Calculated properties

Within r2SCAN, ordered W0.5Mo0.5NiP2 (space group P-6m2) is found to have an enthalpy of formation of -0.47 eV atom⁻¹.

Within r2SCAN, a V_Cd^{0} center in LiCdAl3As4 (space group P-43m) is found to have a change in total cell magnetization due to one vacancy of 1 Bohr magnetons.

KBaScPoO6 (space group R-3m) was studied in r2SCAN, where its total magnetic moment per atom equals 0.00 μB per atom.

Within r²SCAN+rVV10, B13C4N13 (space group Cc) is found to have a total magnetic moment per atom of 0.00 μB per atom.

Li2CoNiAl4 (space group P4/mmm) was studied in PBEsol, where its maximum local moment m_max equals 0.35 Bohr magnetons, its magnetic polarization J equals 0.00 T, its absolute spin polarisation at the Fermi level equals 0.00 % and its lowest energy among non-FM spin configurations, referenced to FM equals -5 meV per magnetic atom.

Ca3O(CO4) (space group Pnma) was studied in HSE06, where its theoretical E_gap equals 6.66 eV.

Co2Al5 (space group P63/mmc) was studied in r2SCAN, where its volume equals 13.5 Å^3/atom. Experiment gives it a volume of 13.67 Å³/atom (diffraction).

Within r2SCAN, BaMgVN3 (space group Cmcm) is found to have a total magnetic moment per atom of 0.00 μB per atom.

Fe7Co8Te2 (space group P4mm) was studied in r2SCAN, where its shear modulus of elasticity equals 70 GPa and its Young's modulus (Y) equals 175 GPa.

VW8In (space group I4/mmm) was studied in r2SCAN, where its volume equals 16.6 Å^3/atom.

Ta2NiOs3Rh2 (space group P-4m2) was studied in r2SCAN, where its total magnetic moment per atom equals 0.00 μB per atom.

GeSi5C6 (space group P31m) was studied in r²SCAN+rVV10, where its volume equals 10.6 Å^3/atom.

Within r²SCAN+rVV10, NaInGeSe4 (space group I222) is found to have a mass per unit volume of 4.48 g/cc, a formation energy ΔEcp relative to the most competing phases of 21 meV atom⁻¹ and a cohesive energy per atom of 3.35 eV atom⁻¹.

BiSbClF7 (space group P-1) was studied in HSEsol, where its theoretical E_gap equals 5.32 eV.

B on Si's site in Be2AlGeSiN5 (space group Cc) was studied in r²SCAN, against HSE06's band edges, where its acceptor level position above Ev equals 1.01 eV and its trap depth of the deepest defect level, relative to the nearest band edge equals 1.01 eV.

Within HSE06, Ti3WSb2O12 (space group R-3c) is found to have a total magnetic moment per atom of 0.00 μB per atom.